First-principles data

Compound; Space group; Case; Theory; Remark; Result; experimental value
Cu2In2Se5Zn; Cm, No. 8; -; PBEsol; -; bulk modulus 63 GPa; -
Ag2CuIn; Pmmm; -; HSE06; -; "density of states within about 0.2 eV of the Fermi level 0.229 states/eV per atom; mean Fermi velocity 13.88 10⁵ m/s"; -
HgMg2Pb; Fm-3m, No. 225; -; PET-MAD-S 1.6 (machine-learned potential); without LO-TO splitting; highest zone-center phonon 152 cm⁻¹; -
PdNi2Sn4; R-3m; at 8 GPa; MACE-MPA-0 (machine-learned potential); -; volume 18.4 Å³ per atom; -
AlGa5N2P4; P3m1, No. 156; +1.6% equibiaxial strain in (11-20); SG4; without LO-TO splitting; highest zone-center phonon 600 cm⁻¹; -
LaSc4; I4/mmm; +1.2% uniaxial strain along [001]; LDA; -; density of states within about 0.2 eV of the Fermi level 1.863 states/eV per atom; -
GaHf4Rh; P4/mmm, No. 123; -; PET-MAD-S 1.6 (machine-learned potential); -; volume 19.1 Å³ per atom; -
pyrochlore Lu2O7Ti2; -; biaxially strained by +1% in the (001) plane, cell otherwise fixed; DD-RSH-CAM+SOC; -; theoretical band gap 5.43 eV; -
Al2O3; R3m, No. 160; +2.4% equibiaxial strain in (10-10); HSE06; -; "lattice constant c 17.73 Å; density 3.656 g/cm³; mean distance to the nearest neighbour 1.857 Å; shortest distance from O to its first shell of neighbours 1.736 Å; longest distance from O to its first shell of neighbours 2.027 Å; strain normal to the (10-10) plane -1.922 %"; unstrained Al2O3 (phase not stated): density = 3.95 g/cm³
NbPt; Pmma; -1.6% uniaxial strain along [001]; r2SCAN; -; "density of states within about 0.2 eV of the Fermi level 0.805 states/eV per atom; mean Fermi velocity 4.324 10⁵ m/s; energy relative to the unstrained cell 4.295 meV/atom; uniaxial stress, positive in tension -5.411 GPa"; -
FeOSc3; Pm-3m, No. 221; -; PBEsol; without LO-TO splitting; highest zone-center phonon 494 cm⁻¹; -
Al2GaN4Sc; P3m1, No. 156; [0001] axis strained uniaxially by -1.5%; MACE-MPA-0 (machine-learned potential); -; "energy relative to the unstrained cell 1.790 meV/atom; uniaxial stress, positive in tension -3.191 GPa"; -
ZnPbGeO4; Pmc21; -; PBEsol; -; bulk modulus 68 GPa; -
BeHgS2Se2Zn2; P2, No. 3; +1.5% [001]/[010] shear strain; HSE06; -; "theoretical smallest direct gap 2.079 eV; energy relative to the unstrained cell 0.613 meV/atom; shear stress 0.616 GPa"; -
InO6Sc3; P-3m1, No. 164; -; SevenNet-l3i5 (machine-learned potential); -; "elastic constant C44 63.57 GPa; Poisson's ratio (Hill average) 0.329; longitudinal speed of sound in a polycrystal 7.123 km/s; transverse speed of sound in a polycrystal 3.599 km/s; elastic Debye temperature 511.9 K"; -
Cl2Pb; P21/m, No. 11; -; AM05; -; volume 29.5 Å³ per atom; Cl2Pb (Pnma): volume = 25.91 Å³/atom (diffraction)